Simulation summary

[r2SCAN+rVV10] orthorhombic TaFePb2O6 in Amm2 (remark: not the ground state): maximum spin magnetic moment on a single atom = 4.003 μB; vs experiment: TaFePb2O6 (alloy, R3m): ordered moment = 3.08 μB (for Fe, 10 K, neutron powder diffraction)
[r2SCAN+D3(BJ)] monoclinic NbZr5C6 in C2/m: density of states N(E) averaged over approximately EF ± 0.4 eV = 0.196 states/eV per atom
[r2SCAN+SOC] tetragonal Pb2Lu(110) surface in I4/mmm, 10.9 Å film: theoretical bandgap energy = 0.00 eV
[WC] tetragonal Ga2Ti2Hf(100) surface in P4/mbm, 14.4 Å film: work function = 3.97 eV